{"formula": "hexagonal TiCoSi", "sg": "P6̄2m, hexagonal", "xc": "PBE", "volume per atom [Å³/atom]": 13.0}
{"formula": "trigonal InAl₂Sb₃", "sg": "P3m1, trigonal", "xc": "PBE", "volume per atom [Å³/atom]": 32.2}
{"formula": "karrooite (MgTi₂O₅)", "sg": "Cmcm, orthorhombic", "xc": "rigid-ion Morse (force field)", "volume per atom [Å³/atom]": 11.6, "experiment": "volume 11.37 Å³/atom (diffraction)"}
{"formula": "tetragonal Ir₂ZnB₂", "sg": "I4/mmm, tetragonal", "xc": "MACE-MPA-0 (machine-learned potential)", "volume per atom [Å³/atom]": 11.3, "experiment": "volume 11.08 Å³/atom (diffraction)"}
{"formula": "tetragonal PdPt", "sg": "P4/nmm, tetragonal", "xc": "LDA", "volume per atom [Å³/atom]": 14.5}
{"formula": "MnP-type NiSi", "sg": "Pnma, orthorhombic", "xc": "PBEsol", "volume per atom [Å³/atom]": 11.8, "experiment": "volume 12.09 Å³/atom (diffraction)"}
{"formula": "Sn2GeSi", "sg": "P3m1", "xc": "GFN1-xTB (tight binding)", "volume per atom [Å³/atom]": 27.6}
{"formula": "trigonal Zn₃STe₂", "sg": "P3m1, trigonal", "xc": "PBEsol", "volume per atom [Å³/atom]": 25.0}